Simulation summary

Formula & Symmetry & System & Theory & Remark & Result & experiment \\
\hline
ZnPtY & I4mm, No. 107 & - & MACE-MPA-0 (machine-learned potential) & without LO-TO splitting & top zone-centre optical mode 200 cm^-1 & - \\
selenium monosulfide & P2, No. 3 & neutral Se-site vacancy (next to 2 S), cell size N$_{atoms}$ = 24 & TPSS & doubtful & calculated widest band gap in the vicinity of the Fermi level 0.840 eV; calculated E$_{LUMO}$ − E$_{HOMO}$ 0.000 eV & - \\
MgSb2O6 & P42/mnm & Cl substituting for O (site 1 of 2), 1 in 24 & PBE & - & calculated widest band gap in the vicinity of the Fermi level 0.819 eV; calculated E$_{LUMO}$ − E$_{HOMO}$ 0.000 eV & undoped MgSb2O6 (P42/mnm): optical gap = 4.3 eV (powder, optical) \\
potassium aluminum tetrafluoride & I-4m2, No. 119 & (100) surface, film 14.6 angstroms in thickness & PBEsol & - & calculated direct band gap 6.316 eV & - \\
C16 RhZr$_{2}$ & - & substitutional Pd impurity at the Rh site, 1 of 8 replaced & PET-OMat-S (machine-learned potential) & - & substitution energy 0.3 eV & - \\
delafossite RhAgO$_{2}$ & R-3m, No. 166 & - & PBE & - & lattice parameter a 3.107 Å; lattice parameter c 18.84 Å & a = 3.069, c = 18.591 Å (powder X-ray diffraction) \\
Ti$_{8}$Si$_{7}$Ge & C2/m, No. 12 & neutral Ti-site vacancy (site 1 of 3), cell size N$_{atoms}$ = 32 & r2SCAN+rVV10 & - & electronic DOS in a window of about ±0.4 eV centered on the Fermi energy 0.567 states/eV per atom & - \\
SnGeSi & P3m1, No. 156 & neutral Si-site vacancy (next to 3 Ge and 1 Sn), 24-atom supercell, elemental reference states & MACE-MPA-0 (machine-learned potential) & - & E$_{form}$ 1.4 eV & - \\
Sb2STe2 & R3m & Se substituting for S, 1 in 7 & PBE+D3(BJ) & - & lattice parameter a 4.148 Å; lattice parameter c 29.11 Å; average of the 3 shortest interatomic distances from the doping site 2.849 Å; per-atom volume change ΔV/V$_{0}$ 0.632 % & - \\
TiHf$_{2}$SiO$_{8}$ & I-4m2, No. 119 & - & PBEsol & - & calculated VBM–CBM gap 3.8 eV & - \\
elemental silver & Fm-3m, No. 225 & (001) surface, film 10.1 angstroms in thickness & WC & doubtful: it includes the strain energy of another functional's geometry & surface energy σ 1.1 J/m^2 & Ag (Fm-3m): mean surface energy = 1.14 J/m² (crystal-vapor) \\
LiNa$_{3}$S$_{4}$ & P-6m2, No. 187 & - & PBEsol & - & mean atomic volume 20 Å³ per atom & - \\
orthorhombic manganese monophosphide & - & (001) surface, film 5.8 angstroms in thickness & LDA & doubtful: it includes the strain energy of another functional's geometry & surface energy σ 2.7 J/m^2 & - \\
WMoSTe3 & Cm & - & PBE+D3(BJ) & - & mean atomic volume 23 Å³ per atom & - \\
FeNi & Pmmn, No. 59 & (100) surface, film 5.0 angstroms in thickness & PET-OMat-S (machine-learned potential) & - & surface energy σ 2.4 J/m^2 & - \\
MoW$_{2}$N$_{3}$ & P-6m2, No. 187 & neutral Mo-site vacancy, referenced to the elemental phases, 24 atoms per supercell, biaxial ε$_{∥}$ = +2% in (0001) & PBEsol & - & E$_{form}$ -0.9 eV & - \\
PdRh & P4/mmm, No. 123 & (110) surface, film 7.7 angstroms in thickness & SevenNet-0 (machine-learned potential) & - & surface energy σ 1.4 J/m^2 & - \\
gray selenium (Se) & - & substitutional Te atom, 3.7% Te doping & HSEsol & - & calculated widest band gap in the vicinity of the Fermi level 0.881 eV; calculated E$_{LUMO}$ − E$_{HOMO}$ 0.881 eV & undoped Se (P3121): band gap = 1.8 eV (0 K) \\
HgY & Pm-3m, No. 221 & (110) surface, film 15.6 angstroms in thickness & WC & doubtful: it includes the strain energy of another functional's geometry & surface energy σ 1.3 J/m^2 & - \\
MoWSe$_{3}$Te & P3m1, No. 156 & neutral Se on the Te site (next to 3 W), 36-atom supercell, elemental reference states & PBE & doubtful: it includes the strain energy of another functional's geometry & E$_{form}$ -1.0 eV & - \\
Ti2PtNiGe2 & R3m & - & PBEsol & - & calculated VBM–CBM gap 0.8 eV & - \\
Al$_{2}$Li$_{2}$Si$_{3}$GeO$_{12}$ & P1, No. 1 & - & rigid-ion Morse (force field) & - & mean atomic volume 10 Å³ per atom & - \\
ZnCdSe$_{2}$ & R3m, No. 160 & (11-20) surface, film 8.3 angstroms in thickness & AM05 & doubtful: it includes the strain energy of another functional's geometry & surface energy σ 0.3 J/m^2 & - \\
Sn$_{3}$Ti$_{2}$S$_{5}$Se$_{5}$ & P3m1, No. 156 & - & SevenNet-l3i5+D3(BJ) (machine-learned potential) & - & isotropic shear modulus μ (Hill approximation) 20.72 GPa; Young's modulus (Voigt–Reuss–Hill average) 52.88 GPa; C$_{11}$ 111.0 GPa; C$_{12}$ 40.05 GPa; C$_{13}$ 17.29 GPa; C$_{33}$ 39.06 GPa & - \\
NbBiC$_{2}$ & R3m, No. 160 & free-standing 2D crystal, 1 layer thick & PBE+D3(BJ) & - & average nearest-neighbor distance 2.118 Å; z$_{max}$ − z$_{min}$ of the atomic positions 3.672 Å; lattice parameter a 3.456 Å & - \\
Al$_{2}$PAs & R3m, No. 160 & (11-20) surface, film 11.8 angstroms in thickness & r2SCAN & - & ionization potential (IP) 5.8 eV & - \\
barium carbonate & R3m, No. 160 & (11-20) surface, film 5.4 angstroms in thickness & HSE06@PBE & - & electron affinity 1.1 eV & - \\
zirconium mononitride & P6$_{3}$/mmc, No. 194 & (10-10) surface, film 5.5 angstroms in thickness & PBEsol & doubtful: it includes the strain energy of another functional's geometry & surface energy σ 2.3 J/m^2 & - \\
Ge$_{4}$SOSeTe & Pm, No. 6 & - & optB86b-vdW & doubtful: the cell and its end members may not have kept one structure & formation energy referenced to the Pm phases of Ge$_{4}$S$_{2}$SeTe and Ge$_{4}$O$_{2}$SeTe 33.55 meV per atom & - \\
Ge$_{2}$SSe & P2$_{1}$/m, No. 11 & free-standing 2D crystal, thickness of 2 layers & LDA & - & ionization potential (IP) 4.9 eV & Ge2SSe (alloy, Pnma): ionisation energy = 5.6 eV (XPS) \\
hafnium mononitride & I4/mmm, No. 139 & neutral H at an interstitial site, -1% biaxial strain in the (001) plane, 32-atom supercell & PBE & - & electronic DOS in a window of about ±0.4 eV centered on the Fermi energy 0.271 states/eV per atom & - \\
gamma-trisilicon tetranitride & Fd-3m, No. 227 & substitutional B impurity at the Si site (6-fold site), 1 of 12 replaced & PBE & - & substitution energy 3.6 eV & - \\